Calculated properties

Li6CoCl8 in Fm-3m
functional: DFT (PBEsol)
lattice parameter along the a axis: 10.14 Å
density: 2.450 g/cm3
mean nearest-neighbour (NN) spacing: 2.476 Å
d_min(Li–first shell): 2.534 Å
maximum distance from Li to its first-shell neighbors: 2.537 Å
measured: a = 10.275 Å (powder, X-ray diffraction)

stannite-type CFTSe, (001)-plane biaxial strain: +0.5%
functional: DFT-LDA
electronic DOS in a window of about ±0.4 eV centered on the Fermi energy: 0.448 states/eV per atom
largest local magnetic moment (spin contribution): 2.876 μ_B